Calculated properties

According to PBEsol+DMFT, FeCo<sub>3</sub>Pt<sub>4</sub> (I4/mmm, #139) has a largest persistent d-electron local moment in the paramagnet of 2.796 μB and a maximum equal-time d-shell moment of 2.985 μB.
At the r²SCAN level, Ga substituting for Ge (next to 3 Ir and 6 Mg) in MgIrGe (P-62m) (1 in 9) shows a density of electronic states g(E) within roughly 0.4 eV on either side of the Fermi level of 0.308 states/eV per atom.
At the HISS level, S incorporated on the O sublattice (S<sub>O</sub>) in corundum-type V<sub>2</sub>O<sub>3</sub> (1 of 24 replaced) shows a net spin magnetization integrated over the cell of 32 μB and a highest spin magnetic moment among all atomic sites of 1.679 μB.
At the PBEsol level, ordered Mg<sub>0.5</sub>Zn<sub>0.5</sub>Se (Cm, #8) (remark: doubtful: it relaxed to a cell whose proportions differ from the given one's by over 8%) shows a calculated widest band gap in the vicinity of the Fermi level of 1.751 eV and a calculated HOMO-LUMO gap of 1.751 eV.
At the SevenNet-l3i5+D3(BJ) (machine-learned potential) level, ZrSn<sub>2</sub>S<sub>2</sub>Se<sub>4</sub> (C2/m, #12) shows a ΔE<sub>f</sub> of -0.73 eV per atom.
According to HSE06, the (010) surface of LaTaN2O (Pbcm) (8.4 Å film) has an ionization energy of 5.74 eV.
At the PBEsol level, Fe<sub>5</sub>Ga<sub>2</sub>Al (I4/mmm, #139) shows a B<sub>0</sub> of 182 GPa.
At the HSE06 level, the (11-20) surface of Ca4Ag2ZnGa (R-3m) (12.8 Å film) shows a density of electronic states g(E) within roughly 0.2 eV on either side of the Fermi level of 0.507 states/eV per atom.
According to HSE06@PBE, a 2D slab of ordered GaSe<sub>0.5</sub>S<sub>0.5</sub> (R3m, #160) (number of layers: 2) (remark: doubtful) has an ionization energy of 6.38 eV.
At the r²SCAN+D4 level, the (110) surface of rutile MgF<sub>2</sub> (9.8 Å thick film) shows a calculated E<sub>g</sub> (direct) of 6.885 eV. Experiment gives bulk MgF2 (P42/mnm) a band gap of 12.4 eV (reflectance).
At the HSE06 level, P substituting for O in NbO (Pm-3m) (8.33% P) shows a density of electronic states g(E) within roughly 0.4 eV on either side of the Fermi level of 0.243 states/eV per atom.
According to r²SCAN+SOC, a neutral vacancy on the Sn sublattice (V<sub>Sn</sub>) in Ti<sub>3</sub>SnC (Cmcm, #63) (supercell size: 30 atoms) has a density of electronic states g(E) within roughly 0.4 eV on either side of the Fermi level of 0.708 states/eV per atom.
According to PBEsol+DMFT, Hf<sub>4</sub>NiGe (I422, #97) has a largest persistent d-electron local moment in the paramagnet of 0.063 μB, a maximum equal-time d-shell moment of 1.045 μB and a ratio of the quasiparticle effective mass to the band mass of 1.040.
At the PBEsol level, In substituting for Sn in NiAs-type SnCu (P63/mmc) (6.25% In) shows a density of electronic states g(E) within roughly 0.4 eV on either side of the Fermi level of 0.293 states/eV per atom.
At the r²SCAN level, YCuBi2 (P4/nmm, No. 129) (remark: doubtful) shows a density of electronic states g(E) within roughly 0.2 eV on either side of the Fermi level of 0.316 states/eV per atom.
According to r²SCAN, Co2B (I4/mcm) has a density of electronic states g(E) within roughly 0.4 eV on either side of the Fermi level of 0.648 states/eV per atom, a degree of spin polarisation around E<sub>F</sub> of -60.30 % and a highest spin magnetic moment among all atomic sites of 1.450 μB. Experiment gives Co2B (I4/mcm) an ordered moment of 0.76 μB (tetragonal I4/mcm, for Co, magnetization).
According to HSE06, a neutral vacancy on the Al sublattice (V<sub>Al</sub>) (next to 1 N) in Al<sub>5</sub>NP<sub>4</sub> (I-4, #82) (30 atoms per supercell, pure elements as reference) has a defect formation energy of 5.27 eV.
According to r²SCAN, LaCoC<sub>2</sub> (Cc, #9) has a ΔE<sub>f</sub> of -0.37 eV per atom.
At the PET-OMat-S (machine-learned potential) level, the (001) surface of Fe<sub>6</sub>Pt<sub>5</sub>Ni (Immm, #71) (16.9 Å thick film) shows a surface formation energy of 2.12 J m-2.
According to WC, the (001) surface of SrAgTaS<sub>4</sub> (P2<sub>1</sub>/m, #11) (7.7 Å thick film) has an ionization energy of 5.60 eV.
At the HSE06 level, the (10-10) surface of YNi<sub>4</sub>GaAl<sub>2</sub> (R-3m, #166) (5.8 Å thick film) (remark: doubtful: it includes the strain energy of another functional's geometry) shows a surface formation energy of 1.82 J m-2.
At the HISS level, the (110) surface of ordered Hf<sub>0.2</sub>Ti<sub>0.8</sub>C (C2/m, #12) (8.8 Å thick film) shows a density of electronic states g(E) within roughly 0.2 eV on either side of the Fermi level of 0.080 states/eV per atom.
At the PET-OMAD-S (machine-learned potential) level, Ti<sub>3</sub>Mo<sub>2</sub>Si<sub>3</sub>C<sub>8</sub> (P3m1, #156) shows a B<sub>0</sub> of 189 GPa.
At the optB88-vdW level, Se substituting for Te (site 1 of 3) in W3MoS5Te3 (P3m1) (1 in 9) (remark: doubtful: it includes the strain energy of another functional's geometry) shows a ΔE<sub>sub</sub> of -1.06 eV.